r2SCAN meta-GGA predicts that Ba$_4$PtP (P2/m) (-1% biaxial strain in the (010) plane) has an a-axis length of 7.806 Å, a unit-cell edge length b of 4.647 Å, a unit cell dimension c of 7.950 Å, a mass density of 4.465 g/cm^3, an average nearest-neighbour interatomic distance of 3.118 Å and a shortest P nearest-neighbour distance of 3.130 Å.
HSE06 hybrid DFT predicts that tetragonal PbTiO$_3$ (P4mm) (+3.6% shear strain between [100] and [001]) has a calculated E$_{gap}$ of 3.00 eV.
PBEsol+SOC predicts that ZrIr2 (Cmmm) has a calculated E$_{gap}$ of 0.00 eV. Measurements on ZrIr2 (Laves, Fd-3m) find a band gap of 0 eV (a metal, no gap).
DFT (PBEsol) predicts that Ag$_2$Ir$_5$ (I4/mmm) has a ΔH$_f$ of 0.13 eV per atom.
PET-MAD-S 1.6+D3(BJ) (machine-learned potential) gives NaBrF2 (P63/mmc) a ΔH$_f$ of -1.89 eV per atom.
AM05 predicts that Y$_2$Ni$_2$Te (P$\bar{6}$m2) (+1% biaxial strain in the (0001) plane) has a calculated E$_{gap}$ of 0.00 eV.
r2SCAN meta-GGA predicts that HgMg3Te3Se (Pm) has an electron effective mass of 0.14 m0.
DFT (PBEsol) predicts that Cs$_2$CaCl$_4$ (I4/mmm) has a mean atomic volume of 34.5 Å^3/atom.
r2SCAN meta-GGA gives FeNi$_2$S$_4$ (C2/m) (remark: doubtful) a mass density of 4.636 g/cm^3, an average nearest-neighbour interatomic distance of 2.311 Å, an a-axis length of 12.21 Å, a unit-cell edge length b of 3.415 Å, a unit cell dimension c of 5.890 Å and a conventional unit-cell parameter β of 118.5 degrees. In experiments on FeNi2S4 (violarite, Fd-3m), the density is 4.79 g/cm³ (calculated from X-ray cell).
DFT-LDA predicts that YC3O6H3 (R3m) (remark: doubtful: it includes the strain energy of another functional's geometry) has a ΔH$_f$ of -1.67 eV per atom.
HISS+SOC gives Cd$_4$Zn$_2$Se$_5$Te (P3m1) (at 1.5 GPa) a calculated E$_{gap}$ of 0.78 eV.
optB86b-vdW gives Pb$_2$SnSSe$_2$ (P$\bar{3}$m1) a mean atomic volume of 27.5 Å^3/atom.
DFT-LDA gives SrAg$_2$GaGe (I4mm) (remark: without LO-TO splitting) a maximum zone-center phonon frequency (no LO-TO splitting) of 231 1/cm.
DFT (PBEsol) predicts that BaHgSe$_2$ (Amm2) (-1% uniaxial strain along [100]) (remark: without LO-TO splitting) has a maximum zone-center phonon frequency (no LO-TO splitting) of 231 1/cm.
DFT (PBEsol) predicts that AlB2-type HfB$_2$ has a mean atomic volume of 9.7 Å^3/atom. In the lab, it shows a volume of 9.90 Å³/atom (diffraction).
r2SCAN meta-GGA predicts that RbKLi$_2$Te$_2$ (P4mm) has an electron effective mass of 0.27 m0.
HSE06 hybrid DFT gives MnPtS$_4$ (P$\bar{1}$) a magnetic moment of 0.00 μ_B/atom.
rev-vdW-DF2 predicts that Ga$_3$PAsSb (C222) has a calculated smallest direct gap of 0.160 eV.
HISS gives LaPd$_4$Zn (Cmmm) (-1.5% biaxial strain in the (100) plane) a calculated E$_{gap}$ of 0.00 eV.
DFT (PBEsol) gives Hf$_4$C$_3$N (P4/mmm) a mean atomic volume of 12.0 Å^3/atom.
r2SCAN meta-GGA gives Co$_2$Al$_2$Ge (P$\bar{3}$m1) a mean atomic volume of 13.2 Å^3/atom.
DFT (PBEsol) predicts that V$_4$Mo$_2$N$_3$ (C2) has a min. optical phonon freq. at Γ (imag. as negative) of 154.8 1/cm.
HSE06+D3(BJ) predicts that In$_2$Ga$_2$S$_3$Se (Cm) (+3% biaxial strain in the (100) plane, other dimensions held) has a calculated smallest direct gap of 1.295 eV, a total energy per atom referenced to zero strain of 15.38 meV/atom and an average in-plane stress (tensile positive) of 3.240 GPa.
r2SCAN meta-GGA predicts that NbV$_3$Pt$_6$Zn$_2$ (I4mm) has a DOS within ~0.4 eV of E$_F$ of 0.595 states/eV per atom, an ω$_{max}$(Γ) of the simulation cell of 291.9 1/cm and a formation energy referenced to the P4/mmm phases of V$_2$Pt$_3$Zn and Nb$_2$Pt$_3$Zn of 5.797 meV/atom.
PET-MAD-S 1.6 (machine-learned potential) gives Rb$_2$AgRhF$_6$ (Fm$\bar{3}$m) a ΔH$_f$ of -2.27 eV per atom.
DFT (PBEsol) predicts that Hf$_2$MoSb (P4/mmm) has a min. optical phonon freq. at Γ (imag. as negative) of 86.69 1/cm, a ρ$_{ab}$ (phonon-limited, 300 K) of 36.45 uOhm cm, a phonon-limited resistivity along the c axis at 300 K of 21.58 uOhm cm, an EPC constant λ of 0.524 and an electron mean free path at 300 K of 4.175 nm.
r2SCAN meta-GGA gives Ta$_6$O (C2/m) (-2.4% biaxial strain in the (001) plane) a DOS within ~0.2 eV of E$_F$ of 0.478 states/eV per atom, a total energy per atom referenced to zero strain of 20.87 meV/atom and an average in-plane stress (tensile positive) of -9.020 GPa.
r2SCAN meta-GGA predicts that HfZn$_3$Ga$_3$ (R$\bar{3}$m) (on the lattice of VZn3Ga3) has a DOS within ~0.2 eV of E$_F$ of 0.254 states/eV per atom.
BEEF-vdW predicts that Cr2TiNbHf2N6 (C2) (remark: doubtful: it includes the strain energy of another functional's geometry) has a ΔH$_f$ of -1.12 eV per atom.
r2SCAN meta-GGA gives LaRu$_2$P$_2$ (I4/mmm) (remark: doubtful) a DOS within ~0.2 eV of E$_F$ of 0.525 states/eV per atom.
r2SCAN meta-GGA gives AlSbO$_4$ (P2$_1$/c) a mean Al-site bond distance (CN = 6) of 1.927 Å.
r2SCAN meta-GGA gives InGaAl2N4 (R-3m) (-3% uniaxial strain along [0001], other dimensions held) a calculated smallest direct gap of 3.270 eV.